Computed values

| Formula | Space group | Case | Theory | Remark | Result | experiment |
|---|---|---|---|---|---|---|
| lanthanum orthoferrite (LaFeO<sub>3</sub>) | - | - | r2SCAN + spin-orbit coupling | - | magneto-crystalline anisotropy energy density K<sub>MCA</sub> 0.056 MJ/m³; magnetocrystalline anisotropy energy 0.021 meV per magnetic atom | - |
| CoNi<sub>2</sub>Pt | P4/mmm | - | DFT (r2SCAN) | - | principal EFG component V<sub>zz</sub> at the Co site 2.56 ×10²¹ V/m²; Co quadrupolar coupling constant C<sub>Q</sub> (absolute value) 26.0 MHz; highest NQR transition frequency for Co 5.58 MHz | - |
| Ca<sub>3</sub>Al<sub>2</sub>Ge<sub>3</sub>O<sub>12</sub> garnet | - | at T = 600 K | DFT (r2SCAN) | - | wavenumber below which modes carry 50% of the heat in a polycrystal with 100 nm grains 85 cm^-1; wavenumber below which modes carry 90% of the heat in a polycrystal with 100 nm grains 220 cm^-1 | - |
| Ti<sub>6</sub>PtSn | Pm-3 | - | DFT (r2SCAN) | - | Θ<sub>CW</sub> 2.7 K | - |
| La<sub>2</sub>RhAuC | P4/mmm | - | DFT (r2SCAN) | - | principal EFG component V<sub>zz</sub> at the Au site -5.88 ×10²¹ V/m²; asymmetry parameter η of the Au EFG tensor 0.00; Au quadrupolar coupling constant C<sub>Q</sub> (absolute value) 77.8 MHz; highest NQR transition frequency for Au 38.9 MHz | - |
| Hf<sub>7</sub>P<sub>4</sub> | C2/m | - | DFT (r2SCAN) | - | DOS at the Fermi level (SOC included) 0.45 per eV per atom | - |
| Sr<sub>2</sub>Ir<sub>2</sub>Ge<sub>2</sub>B | C2/m | Ir-193 Mossbauer data | DFT (r2SCAN) | - | quadrupole splitting ΔE<sub>Q</sub> of Ir 0.78 mm/s; principal EFG component V<sub>zz</sub> at the Ir site 4.97 ×10²¹ V/m²; asymmetry parameter η of the Ir EFG tensor 0.26 | - |
| celsian-type BaAl<sub>2</sub>Ge<sub>2</sub>O<sub>8</sub> | - | Ge<sub>Al</sub>, 8f site at (0.08, 0.13, 0.53) | r2SCAN with HSE06 band edges | - | emission FWHM at 300 K for hole capture in charge state -1 0.82 eV | - |
| CuZn2GaTe4 | I-42m | - | GW (G₀W₀@r2SCAN) | - | computed minimum direct band gap 1.89 eV; computed band gap with SOC 1.69 eV; computed minimum direct band gap with spin-orbit coupling 1.69 eV | - |
| CrSnSe2 | R-3m | - | r2SCAN + spin-orbit coupling | - | magneto-crystalline anisotropy energy density K<sub>MCA</sub> 0.68 MJ/m³; magnetocrystalline anisotropy energy 0.41 meV per magnetic atom | - |
| La<sub>2</sub>Rh<sub>4</sub>AuGe<sub>3</sub> | P-4m2 | - | DFT (r2SCAN) | - | principal EFG component V<sub>zz</sub> at the Au site 1.17 ×10²¹ V/m²; asymmetry parameter η of the Au EFG tensor 0.00 | - |
| CuIn2AsS2 | I-4m2 | - | DFT (r2SCAN) | - | per-axis rms displacement of Cu atoms from equilibrium at 0 K 0.057 angstrom; per-axis rms displacement of In atoms from equilibrium at 0 K 0.042 angstrom; per-axis rms displacement of As atoms from equilibrium at 0 K 0.044 angstrom; per-axis rms displacement of S atoms from equilibrium at 0 K 0.052 angstrom | - |
| orthorhombic Cu<sub>2</sub>CdGeS<sub>4</sub> | - | r²SCAN-relaxed geometry | G₀W₀@r2SCAN, plus r2SCAN's shift by spin-orbit coupling | - | computed energy gap 1.63 eV | band gap = 2.05 eV (orthorhombic wurtzite-like, quoted from earlier experiment) |
| copper gallium sulfide (110) [I-42d] on top of silicon(110) [Fd-3m] | - | - | r2SCAN+rVV10 | not checked against measurements | valence-band offset (CuGaS<sub>2</sub> minus Si) -0.27 eV; conduction-band offset (CuGaS<sub>2</sub> minus Si) 0.27 eV | - |
| V<sub>2</sub>NiAu | P4/mmm | - | DFT (r2SCAN) | - | principal EFG component V<sub>zz</sub> at the Au site -11.4 ×10²¹ V/m²; asymmetry parameter η of the Au EFG tensor 0.00; Au quadrupolar coupling constant C<sub>Q</sub> (absolute value) 151 MHz; highest NQR transition frequency for Au 75.4 MHz | - |
| Ti<sub>4</sub>AuZn<sub>5</sub> | C2/m | Au-197 Mossbauer data | DFT (r2SCAN) | - | quadrupole splitting ΔE<sub>Q</sub> of Au -2.39 mm/s; principal EFG component V<sub>zz</sub> at the Au site -19.8 ×10²¹ V/m²; asymmetry parameter η of the Au EFG tensor 0.93 | - |
| Ag<sub>3</sub>In<sub>2</sub>GaSe<sub>6</sub> | C2 | - | r2SCAN+rVV10 and r2SCAN | - | m* (hole polaron) 0.37 m0 | - |
| C<sub>22</sub>H<sub>8</sub>F<sub>8</sub> | P-1 | O<sub>F</sub>, 2i site at (0.24, 0.8, 0.23) | r2SCAN+rVV10 with HSE06 band edges | - | E<sub>ZPL</sub> (hole capture, initial charge -1) 1.76 eV; reorganization energy for hole capture by the q = -1 defect 0.20 eV; mean phonon energy ħω for hole capture at q = -1 139 meV; photoluminescence peak energy for radiative recombination of a valence-band hole with the defect in charge state -1 1.55 eV; emission FWHM at 300 K for hole capture in charge state -1 0.40 eV | - |
| orthorhombic La(CO<sub>3</sub>)(OH) | P2<sub>1</sub>2<sub>1</sub>2<sub>1</sub> | - | DFT (r2SCAN) | - | r.m.s. amplitude of vibration of lanthanum parallel to the a axis at 298 K 0.073 angstrom; La rms displacement from equilibrium along b, ⟨u_b²⟩^(1/2), at 298 K 0.077 angstrom; rms displacement of La along c at 298 K 0.085 angstrom; r.m.s. amplitude of vibration of hydrogen parallel to the a axis at 298 K 0.218 angstrom; H rms displacement from equilibrium along b, ⟨u_b²⟩^(1/2), at 298 K 0.177 angstrom; rms displacement of H along c at 298 K 0.151 angstrom | - |
| DyHg<sub>3</sub> | P6<sub>3</sub>/mmc | - | DFT (r2SCAN) | - | principal EFG component V<sub>zz</sub> at the Hg site -13.8 ×10²¹ V/m²; asymmetry parameter η of the Hg EFG tensor 0.97; Hg quadrupolar coupling constant C<sub>Q</sub> (absolute value) 129 MHz; highest NQR transition frequency for Hg 73.9 MHz | - |
| Fe2OsCl8 | P-1 | - | r2SCAN+U+rVV10 shifted to the HSE06 gap | - | computed absorption onset relative to the band gap 0.01 eV; direct-transition absorption onset at α = 10 × 10⁴ cm⁻¹ 1.37 eV; absorption coefficient at 589 nm from direct transitions 1.0 per μm; ideal solar cell efficiency for a 0.5 μm thick absorber with direct absorption only 28.7 % | - |
| YbAu<sub>2</sub> | I4/mmm | Au-197 Mossbauer data | DFT (r2SCAN) | - | quadrupole splitting ΔE<sub>Q</sub> of Au -1.04 mm/s; principal EFG component V<sub>zz</sub> at the Au site -9.77 ×10²¹ V/m²; asymmetry parameter η of the Au EFG tensor 0.01 | - |
| KAu(N<sub>3</sub>)<sub>4</sub> | C2/c | Au-197 Mossbauer data | DFT (r2SCAN) | - | quadrupole splitting ΔE<sub>Q</sub> of Au 1.97 mm/s; principal EFG component V<sub>zz</sub> at the Au site 18.5 ×10²¹ V/m²; asymmetry parameter η of the Au EFG tensor 0.05 | - |
| Ti<sub>2</sub>OsPdSb<sub>2</sub> | I-42d | - | DFT (r2SCAN) | - | principal EFG component V<sub>zz</sub> at the Os site 1.33 ×10²¹ V/m²; asymmetry parameter η of the Os EFG tensor 0.00 | - |
| Cu<sub>2</sub>(HF)<sub>2</sub>(HF<sub>2</sub>)F<sub>2</sub> | C2/c | - | r2SCAN shifted to the HSE06 gap | - | ideal solar cell efficiency for a 0.5 μm thick absorber with direct absorption only 6.6 % | - |
| carbon(0001) [P6<sub>3</sub>/mmc]/lead sulfide (100) [Fm-3m] | - | - | r2SCAN+rVV10 with HSE06 band edges | this method failed a lab check: a barrier's change between two metals on one substrate | n-type barrier height 0.29 eV; p-type barrier height 0.01 eV | - |
| Li3Sr2HgSb4 | P-4m2 | - | r2SCAN+rVV10 | - | principal EFG component V<sub>zz</sub> at the Hg site -1.09 ×10²¹ V/m²; asymmetry parameter η of the Hg EFG tensor 0.00 | - |
| Cs<sub>2</sub>CoMnSe<sub>4</sub> | C2/c | - | r2SCAN+rVV10 | - | computed energy gap 0.27 eV | - |
| amorphous Sb23Se77 | - | - | a learned potential | the network and its density may be an artifact of the potential | average coordination number 2.306 | - |
| MgPtTe<sub>2</sub> | Immm | - | r2SCAN+rVV10 | - | principal EFG component V<sub>zz</sub> at the Pt site 20.0 ×10²¹ V/m²; asymmetry parameter η of the Pt EFG tensor 0.45 | - |
| SrAs2O6 | P-31m | W on As's site, in the growth that favours it most | r2SCAN with HSE06 band edges | further charges may be stable | E<sub>form</sub> (E<sub>F</sub> at midgap) 0.79 eV | - |
| Cu<sub>2</sub>InAlSe<sub>2</sub>S<sub>2</sub> | P1 | - | DFT (r2SCAN) | - | r.m.s. amplitude of vibration of sulfur parallel to the a axis at 298 K 0.096 angstrom; S rms displacement from equilibrium along b, ⟨u_b²⟩^(1/2), at 298 K 0.096 angstrom; rms displacement of S along c at 298 K 0.095 angstrom | - |